Simulation summary

Crystal, Symmetry, System, Theory, Remark, Result, experiment
SnAg2MgSe4, I-42m, +0.5% biaxial strain in the (100) plane, HSEsol, -, lowest optical phonon at the zone centre (negative if imaginary) 38.05 cm⁻¹, -
TaGaO4, C2/m, -, GGA-PBEsol, doubtful, mean electron effective mass 1.49 electron masses, -
SrCaW2O8, I-4, -, GGA-PBEsol, without LO-TO splitting, highest zone-center phonon frequency 913 cm⁻¹, -
AlHf2N, Immm, -, r²SCAN+SOC, -, density of states within about 0.2 eV of the Fermi level 0.501 states/eV per atom; mean Fermi velocity 4.374 10⁵ m/s, -
CdMgSSe, Pmm2, -, GGA-PBEsol, -, volume 25.3 Å³ per atom, -
RhW3, Immm, on the lattice of W3Ag, PBEsol+DMFT, -, largest lasting moment of a d shell in the paramagnet 0.131 μB; largest instantaneous moment of a d shell 1.293 μB; mass enhancement of the quasiparticles 1.062, -
beta-InSe, -, +2% uniaxial strain along [1-100], optB88-vdW, without LO-TO splitting, highest zone-center phonon frequency 212 cm⁻¹, unstrained InSe (P63/mmc): highest zone-centre phonon 227 cm⁻¹ (micro-Raman at room temperature)
InMnAgTe3, P1, -1.5% biaxial strain in the (100) plane, r²SCAN, -, lattice constant a 4.589 Å; lattice constant b 6.348 Å; lattice constant c 7.738 Å; density 5.577 g/cm³; mean distance to the nearest neighbour 2.728 Å; shortest distance from Ag to its first shell of neighbours 2.760 Å, -
Sr5Se4Te, I4/m, -, GGA-PBEsol, doubtful, mean electron effective mass 0.37 electron masses, -
corundum-type In2O3, -, +1.5% biaxial strain in the (11-20) plane, GGA-PBEsol, -, volume 13.0 Å³ per atom, unstrained In2O3 (R-3c): volume 12.61 Å³/atom (diffraction)
Ag2PtNiO4, P2/m, -1.5% uniaxial strain along [010], GGA-PBEsol, -, volume 12.6 Å³ per atom, -
ScLiTe2, P-3m1, -, rMS-RPBEl, -, volume 26.6 Å³ per atom, -